{"compound": "Ba4PSb3Zn2", "space_group": "Cm", "method": "AM05", "atomic volume [Å³ per atom]": 33.3}
{"compound": "BC3Mn8", "space_group": "P422", "method": "HSE", "atomic volume [Å³ per atom]": 8.2}
{"compound": "BeCu2GeTe4", "space_group": "I-4", "method": "HSE", "atomic volume [Å³ per atom]": 25.6}
{"compound": "As4Ga5Sb", "space_group": "R3m", "system": "pressurized to 6 GPa", "method": "r²SCAN", "atomic volume [Å³ per atom]": 22.2}
{"compound": "hafnium zirconium oxide Hf3ZrO8", "space_group": "I-42m", "method": "PET-MAD-S 1.6 (machine-learned potential)", "atomic volume [Å³ per atom]": 11.2}
{"compound": "tin indium telluride Sn2In2Te5", "space_group": "Cm", "method": "HSE", "atomic volume [Å³ per atom]": 33.5}
{"compound": "Rb4SSe", "space_group": "P4/mmm", "system": "-1% isotropic strain within the (001) plane", "method": "PET-MAD-S 1.6+D3(BJ) (machine-learned potential)", "atomic volume [Å³ per atom]": 39.5}
{"compound": "HgMg2SeTe3Zn", "space_group": "Amm2", "method": "GGA-PBEsol", "atomic volume [Å³ per atom]": 30.4}
{"compound": "WMo2Pt intermetallic", "space_group": "P4/mmm", "method": "r²SCAN", "atomic volume [Å³ per atom]": 15.4}
{"compound": "Zr2Si", "space_group": "I4/mcm", "observed": "volume 19.39 Å³/atom (diffraction)", "method": "r²SCAN", "atomic volume [Å³ per atom]": 19.4}
{"compound": "tungsten gallium carbide W2GaC", "space_group": "P63/mmc", "method": "LDA", "atomic volume [Å³ per atom]": 12.9}
{"compound": "AsIn7N2P4", "space_group": "R3m", "system": "-1.5% axial strain in the [11-20] direction", "method": "HISS", "atomic volume [Å³ per atom]": 22.3}